Computed values

## orthorhombic BiZr3N (space group Cmcm, #63)
r²SCAN results
bulk modulus: 131 GPa

## ThO2 (space group Fm-3m), (111) surface
r²SCAN results
ionization potential: 6.16 eV

## orthorhombic Zn2BaO3 (space group Immm, #71)
vdW-DF3-opt2 results
density ρ: 6.56 g/cm³
formation energy with respect to competing phases: 17 meV per atom

## orthorhombic Zn2BaSi2O7 (space group Cmcm, #63)
r²SCAN results
mean atomic volume: 14.0 Å^3/atom
experiment: Zn2BaSi2O7 (Cmc21): volume 13.93 Å³/atom (diffraction)

## orthorhombic PtHf3C (space group Cmcm, #63)
r²SCAN results
magnetic moment: 0.00 μB/atom

## tetragonal ZnBeGe2As4 (space group I-4, #82)
r2SCANh results
mean atomic volume: 21.0 Å^3/atom

## orthorhombic CdHgPCl (space group Pna21, #33)
r2SCAN+rVV10 results
G: 7 GPa
Young's modulus (Y): 18 GPa

## monoclinic Ag2Ba3S4 (space group C2/m, #12)
PBEsol, with the gap widened to HSE06's results
ion-clamped dielectric constant (E_g increased to the HSE06 value): 5.5
static dielectric constant with the band gap corrected to the HSE06 value: 18.7

## PbGeS3 (space group P21/c)
HSE results
calculated smallest direct gap: 2.88 eV
experiment: band gap 2.57 eV (monoclinic)

## rhombohedral Fe3MnZr2 (space group R-3m, #166)
r²SCAN results
magnetic moment: 1.18 μB/atom

## rhombohedral Dy4P3(0001) (space group R-3m, #166)
r²SCAN results
surface energy: 0.98 J/m2

## Sr3GeBr2 (space group Immm)
r2SCAN's bands fitted to HSE06's (with spin-orbit coupling) results
band gap used in the calculation (HSE06 with spin-orbit coupling): 0.47 eV